When a Ge_{Te}^0 center (next to 3 Sb and 3 Te) in GeSb2Te4 (R-3m, #166) (28-atom supercell, referenced to the pure elements) is calculated with PBE, the formation energy is -0.02 eV. We ran WC on a (11-20)-oriented surface of Tl3AsSe3 (R3m, #160) (slab thickness = 14.7 Å) and found that its electron affinity is 3.69 eV. When a (11-20)-oriented surface of TlBi2 (P6/mmm, #191) (slab thickness = 8.6 Å) is calculated with PBE, the surface energy is 0.24 J/m². When Li4Mg (C2/m, #12) is calculated with SevenNet-0 (machine-learned potential), the bulk modulus is 18 GPa. When ordered W0.25Mo0.75N (P-6m2, #187) is calculated with PET-OMat-S (machine-learned potential), the bulk modulus is 354 GPa. We ran PBEsol on a (100)-oriented surface of orthorhombic MgSiN2 (slab thickness = 13.2 Å) and found that its mean distance to the nearest neighbour is 1.791 Å, its distance between the film's outermost nuclei is 11.63 Å and its shortest distance between two atoms is 1.646 Å. When a (010)-oriented surface of orthorhombic InS (slab thickness = 5.3 Å) is calculated with WC, the work function is 4.57 eV. We ran PBEsol on BAl3N4 (Pm) and found that its highest zone-centre vibration of the computed cell is 978.4 cm⁻¹. We ran SevenNet-l3i5 (machine-learned potential) on a (0001)-oriented surface of LuOF (R-3m, #166) (slab thickness = 12.4 Å) and found that its surface energy is 1.13 J/m². We ran PBE+D3 on Ga3AlAs2Sb2 (P3m1, #156) (remark: doubtful: it includes the strain energy of another functional's geometry) and found that its formation energy is -0.25 eV per atom. We ran PET-OMAD-S (machine-learned potential) on a (10-11)-oriented surface of Ga3Ge2 (R-3m, #166) (slab thickness = 5.3 Å) and found that its surface energy is 0.41 J/m². We ran r2SCAN on a V_{Co}^0 center in CrCo3Si4 (R3, #146) (periodic cell with 32 atoms) and found that its density of states within about 0.4 eV of the Fermi level is 0.455 states/eV per atom, its spin polarisation near the Fermi level is -27.54 % and its largest spin moment on one atom is 1.720 μB. When a neutral Ni-on-Te antisite in 1T-NiTe2 (P-3m1) (27-atom cell) is calculated with rev-vdW-DF2, the mean outward shift of the defect site's first shell of neighbours is -0.145 Å and the largest shift of a host atom is 0.373 Å. When an isolated sheet of alpha-GeS (3 layers thick) is calculated with r2SCAN+rVV10, the mean electron effective mass is 1.43 electron masses. When a Ga_{Ge} center in ordered Ge0.5Si0.5S2 (I-4, #82) (site fraction 1/5) is calculated with PBE+D3 (remark: doubtful: the moment doesn't fit the electron count, so bands are partly filled on this k-mesh), the net spin moment of the cell is 0.650 μB and the largest spin moment on one atom is 0.080 μB. When tetragonal ZrO2 is calculated with MACE-MPA-0+D3(BJ) (machine-learned potential), the volume is 11.5 Å³ per atom. Measurements on it find a volume of 11.16 Å³/atom (diffraction). We ran PBEsol on a (11-20)-oriented surface of NiAl (R-3m, #166) (slab thickness = 4.1 Å) and found that its density of states within about 0.2 eV of the Fermi level is 0.908 states/eV per atom. We ran r2SCAN on a (100)-oriented surface of Si2CGe (Pmn21, #31) (slab thickness = 10.1 Å) and found that its calculated band gap is 0.38 eV. We ran HSE06@PBE on an isolated sheet of ordered WTe1.5S0.5 (Cm, #8) (2 layers thick) (remark: doubtful) and found that its electron affinity is 3.43 eV. We ran LDA on a sheet of MoVS4 (Pmmn) (1 layer) and found that its work function is 6.17 eV. When Zr2CoFeIn (Cmmm) is calculated with PET-OMat-S (machine-learned potential), the bulk modulus is 125 GPa. When a B_{C} center (site 7 of 7) in Si8C7Ge (Pm, #6) (14.3% B-doped) is calculated with r2SCAN, the lattice constant a is 5.655 Å, the lattice constant b is 3.108 Å, the lattice constant c is 10.76 Å, the mean distance from the doped site to its 4 nearest neighbours is 2.004 Å and the change in volume per atom is 2.497 %. We ran PBE+D3(BJ) on ordered InSe0.5S0.5 (P-3m1, #164) and found that its mean electron effective mass is 0.10 electron masses. We ran MS2 on a Hf_{Si} center in CsCl-type SiRu (site fraction 1/16) (remark: doubtful: it includes the strain energy of another functional's geometry) and found that its substitution energy is -0.24 eV.